r²SCAN run on AlCo2V (Fm-3m, No. 225) finished: volume = 11.7 Å³ per atom
HSE run on Ga2Fe6C (P4/mmm, No. 123) finished: volume = 12.2 Å³ per atom
vdW-DF-cx run on tetragonal SrC2 (I4/mmm), -1.2% biaxial strain in the (110) plane finished: volume = 18.4 Å³ per atom [measured: unstrained SrC2 (I4/mmm): volume = 19.09 Å³/atom (diffraction)]
HSEsol run on CuMoNbTi (F-43m, No. 216), (001) in-plane biaxial strain of +0.5% finished: volume = 15.1 Å³ per atom